Compound	Symmetry	Case	Theory	Remark	Result	observed
ZnKCsSe2	P-4m2	-	DFT-PBEsol	-	calculated minimum direct band gap 1.081 eV	-
RuCoNiSi6	Imm2	-	DFT-PBEsol	doubtful: it includes the strain energy of another functional's geometry	formation energy -0.45 eV/atom	-
wurtzite aluminum phosphide	P63mc	under uniaxial strain of +2% in the [1-100] direction	GW (G0W0 from PBE)	-	calculated minimum direct band gap 3.035 eV	unstrained AlP (phase not stated): smallest direct gap 3.62 eV (77 K)
kesterite ZnAg2SiSe4	-	-	PET-OMat-S (machine-learned potential)	-	B0 51 GPa	-
TaW3	Ama2	+1.5% uniaxial strain along [001]	EAM (force field)	-	energy difference ΔE with respect to the unstrained lattice 3.116 meV per atom; σ (uniaxial, tension positive) 3.935 GPa	-
Ti2NbHfSi4	Pmmm	-	DFT-PBE	-	density of states within about 0.2 eV of the Fermi energy 0.583 states/eV per atom	-
ZnTe	P6422	-	PET-MAD-S 1.6 (machine-learned potential)	-	cell volume per atom 26.0 A^3/atom	ZnTe (F-43m): volume 28.08 Å³/atom (diffraction)
ZnAl2S4	I-4	-	PBE+D3	-	cell volume per atom 20.5 A^3/atom	ZnAl2S4 (Fd-3m): volume 17.88 Å³/atom (diffraction)
GaInSe3	R32	-	DFT-r2SCAN	-	mass density 5.911 g/cm^3; mean nearest-neighbor separation 2.622 Å; cell length a 6.733 Å; c-axis length 18.10 Å; ⟨d⟩ from the Se site to its 4 NNs 2.693 Å	-
YLa	P-6m2	-	DFT-r2SCAN	-	density of states within about 0.2 eV of the Fermi energy 1.787 states/eV per atom	-
ordered ZnS0.25Se0.75	Pmm2	2 GPa	rev-vdW-DF2	-	maximum distance from Se to its first-shell neighbors 2.602 Å; volume change -5.365 %	-
NbInP2I2	P2/m	-	r²SCAN+rVV10	-	density of states within about 0.2 eV of the Fermi energy 0.484 states/eV per atom	-
SnHfSr2O6	I4/m	-	DFT-r2SCAN	-	me* 0.39 m_0	-
ordered SnSe0.5S0.5	-	freestanding sheet, cell parameters taken from Ge2SeS	rev-vdW-DF2	-	IP 4.34 eV	-
Si4Ge3C	P-43m	+3% biaxial strain parallel to (001)	PET-MAD-S 1.6 (machine-learned potential)	-	energy difference ΔE with respect to the unstrained lattice 16.60 meV per atom; direction-averaged in-plane stress σip (positive for tension) 4.777 GPa	-
carbon	R-3m	under uniaxial strain of -1% in the [11-20] direction	GFN1-xTB (tight binding)	without LO-TO splitting	top zone-centre optical mode 1542 cm^-1	unstrained C (diamond, Fd-3m): highest zone-centre phonon 1332 cm⁻¹ (single crystal, T2g, Raman)
Ni3CoSi8	Cmmm	under uniaxial strain of +1.6% in the [010] direction	GFN1-xTB (tight binding)	-	cell volume per atom 14.6 A^3/atom	-
nickel digermanide	Cmce	+2% equibiaxial strain in (001), other strain components zero	DFT-PBEsol	-	calculated bandgap 0.00 eV	-
SrCaV2O6	P4/mmm	-	DFT-PBEsol	doubtful	net spin moment 0.07 μ_B/atom	-
WTaB4	P-6m2	-	optB86b-vdW	-	density of states within about 0.4 eV of the Fermi energy 0.230 states/eV per atom	-
ordered Sc0.75Ga0.25N	Pm-3m	-	DFT-PBEsol	-	cell volume per atom 10.9 A^3/atom	-
GeSi2N4	P21/m	+1.5% biaxial strain parallel to (001)	DFT-PBEsol	-	me* 0.41 m_0	-
GaZn2AgO4	P2/m	2 GPa	HSE06@PBE	-	calculated bandgap 1.98 eV	-
SnSeTe	-	sheet	PET-OMat-S (machine-learned potential)	-	lowest optical phonon frequency at Γ (imaginary shown as negative) -26.48 cm^-1	-